InGa2Sb3 (I-4m2) by PET-OMAD-S (machine-learned potential) -> elastic constant C44 29.86 GPa, Poisson's ratio (Hill average) 0.283, Vickers hardness (empirical estimate) 3.453 GPa, longitudinal speed of sound in a polycrystal 3.662 km/s, transverse speed of sound in a polycrystal 2.016 km/s, elastic Debye temperature 214.2 K
WRuCuAl5 (P4/mmm) by DFT-PBEsol -> elastic constant C44 110.0 GPa, Poisson's ratio (Hill average) 0.245, longitudinal speed of sound in a polycrystal 6.450 km/s, transverse speed of sound in a polycrystal 3.749 km/s, elastic Debye temperature 513.6 K
hexagonal-diamond Ge (P63/mmc), starting from the lonsdaleite prototype by DFT-PBEsol -> elastic constant C44 38.06 GPa, Poisson's ratio (Hill average) 0.217, Vickers hardness (empirical estimate) 6.995 GPa, longitudinal speed of sound in a polycrystal 4.919 km/s, transverse speed of sound in a polycrystal 2.957 km/s, elastic Debye temperature 343.6 K [expt.: Ge (3-layer polytype, Fd-3m): Debye temperature = 360 K (calorimetric, fitted where Cm = half of 3R); Ge (Fd-3m): longitudinal speed of sound = 5.41 km/s, transverse speed of sound = 3.1 km/s (293 K); Ge (diamond cubic, Fd-3m): Poisson's ratio = 0.278 (125 to 375 K); Ge (diamond, Fd-3m): Knoop hardness = 800 kgf/mm² (298 K)]
B2 LuAu (Pm-3m) by DFT-PBEsol -> elastic constant C44 48.24 GPa, Poisson's ratio (Hill average) 0.335, longitudinal speed of sound in a polycrystal 3.325 km/s, transverse speed of sound in a polycrystal 1.657 km/s, elastic Debye temperature 200.6 K
NaYO2 (R-3m) by PET-OMAD-S (machine-learned potential) -> elastic constant C44 26.57 GPa, Poisson's ratio (Hill average) 0.263, longitudinal speed of sound in a polycrystal 5.840 km/s, transverse speed of sound in a polycrystal 3.314 km/s, elastic Debye temperature 458.5 K
AgCuAl2 (P3m1) by PET-MAD-S 1.6 (machine-learned potential) -> elastic constant C44 39.02 GPa, Poisson's ratio (Hill average) 0.326, longitudinal speed of sound in a polycrystal 4.916 km/s, transverse speed of sound in a polycrystal 2.498 km/s, elastic Debye temperature 337.1 K
CsCl-type LaCd (Pm-3m) by DFT-PBEsol -> elastic constant C44 36.50 GPa, Poisson's ratio (Hill average) 0.336
TiNbTaAl5 (P4/mmm) by PET-MAD-S 1.6 (machine-learned potential) -> elastic constant C44 78.08 GPa, Poisson's ratio (Hill average) 0.313
L12 LiAu3 by DFT-PBEsol -> elastic constant C44 46.76 GPa, Poisson's ratio (Hill average) 0.375, longitudinal speed of sound in a polycrystal 3.360 km/s, transverse speed of sound in a polycrystal 1.502 km/s, elastic Debye temperature 201.1 K
CaSr2Bi2 (P-3m1) by PET-OMAD-S (machine-learned potential) -> elastic constant C44 17.92 GPa, Poisson's ratio (Hill average) 0.309, longitudinal speed of sound in a polycrystal 2.865 km/s, transverse speed of sound in a polycrystal 1.507 km/s, elastic Debye temperature 150.0 K
zinc-blende ZnS by DFT-PBEsol -> elastic constant C44 48.37 GPa, Poisson's ratio (Hill average) 0.313, longitudinal speed of sound in a polycrystal 5.478 km/s, transverse speed of sound in a polycrystal 2.859 km/s, elastic Debye temperature 355.9 K [expt.: C44 = 46 GPa (cubic), Poisson's ratio = 0.32 (295 K, Voigt-Reuss-Hill average of measured elastic constants), longitudinal speed of sound = 5.38 km/s (sphalerite), transverse speed of sound = 2.776 km/s (295 K, Voigt-Reuss-Hill average of measured elastic constants), Debye temperature = 329 K (zinc blende, from elastic constants)]
MgAg2Cd (Fm-3m) by DFT-PBEsol -> elastic constant C44 58.96 GPa, Poisson's ratio (Hill average) 0.369
CdP2O6 (P-31m) by PET-OMat-S (machine-learned potential) -> elastic constant C44 40.43 GPa, Poisson's ratio (Hill average) 0.287, longitudinal speed of sound in a polycrystal 7.281 km/s, transverse speed of sound in a polycrystal 3.981 km/s, elastic Debye temperature 611.5 K
NaCl-type LaSb by DFT-PBEsol -> elastic constant C44 17.99 GPa, Poisson's ratio (Hill average) 0.271, longitudinal speed of sound in a polycrystal 3.915 km/s, transverse speed of sound in a polycrystal 2.195 km/s, elastic Debye temperature 225.4 K [expt.: Debye temperature = 190 K (NaCl type, single crystal)]
CsCl-type CaPd (Pm-3m) by DFT-r2SCAN -> elastic constant C44 27.00 GPa, Drude plasma energy (mean over directions) 4.837 eV, resistivity times mean free path, ρλ (mean over directions) 16.93 10⁻¹⁶ Ω m², Poisson's ratio (Hill average) 0.341, longitudinal speed of sound in a polycrystal 3.991 km/s, transverse speed of sound in a polycrystal 1.960 km/s
Sc2AlN3 (I4/mmm) by DFT-PBEsol -> elastic constant C44 182.9 GPa, Poisson's ratio (Hill average) 0.195, longitudinal speed of sound in a polycrystal 10.18 km/s, transverse speed of sound in a polycrystal 6.265 km/s, elastic Debye temperature 943.5 K
TiVC2 (P4/mmm) by PET-OMAD-S (machine-learned potential) -> elastic constant C44 141.2 GPa, Poisson's ratio (Hill average) 0.225, longitudinal speed of sound in a polycrystal 9.355 km/s, transverse speed of sound in a polycrystal 5.576 km/s, elastic Debye temperature 875.0 K
BPSe4 (I-4) by PET-OMAD-S (machine-learned potential) -> elastic constant C44 27.16 GPa, Poisson's ratio (Hill average) 0.248, longitudinal speed of sound in a polycrystal 3.385 km/s, transverse speed of sound in a polycrystal 1.960 km/s, elastic Debye temperature 230.5 K
TiAgGa2 (P3m1) by MACE-MPA-0 (machine-learned potential) (remark: doubtful: the cell is unstable against strain in DFT) -> elastic constant C44 10.20 GPa, Poisson's ratio (Hill average) 0.406, longitudinal speed of sound in a polycrystal 3.787 km/s, transverse speed of sound in a polycrystal 1.503 km/s, elastic Debye temperature 196.6 K
B2 TiRe by DFT-PBEsol -> elastic constant C44 76.49 GPa, Poisson's ratio (Hill average) 0.345, longitudinal speed of sound in a polycrystal 5.248 km/s, transverse speed of sound in a polycrystal 2.550 km/s, elastic Debye temperature 348.8 K
CdZnO2 (P-4m2) by DFT-PBEsol -> elastic constant C44 35.87 GPa, Poisson's ratio (Hill average) 0.406, longitudinal speed of sound in a polycrystal 4.992 km/s, transverse speed of sound in a polycrystal 1.986 km/s, elastic Debye temperature 278.7 K
Heusler TiAu2In by DFT-PBEsol -> elastic constant C44 69.38 GPa, Poisson's ratio (Hill average) 0.420
TiC (Fm-3m), at the lattice parameters of ZrC by DFT-r2SCAN -> elastic constant C44 140.5 GPa, Drude plasma energy (mean over directions) 3.336 eV, resistivity times mean free path, ρλ (mean over directions) 27.67 10⁻¹⁶ Ω m², Poisson's ratio (Hill average) 0.114, longitudinal speed of sound in a polycrystal 6.838 km/s, transverse speed of sound in a polycrystal 4.513 km/s [expt.: unstrained TiC (face centered cubic, Fm-3m): Poisson's ratio = 0.19]
zircon-type LuAsO4 by PET-OMAD-S (machine-learned potential) -> elastic constant C44 46.03 GPa, Poisson's ratio (Hill average) 0.298, longitudinal speed of sound in a polycrystal 5.369 km/s, transverse speed of sound in a polycrystal 2.881 km/s, elastic Debye temperature 406.8 K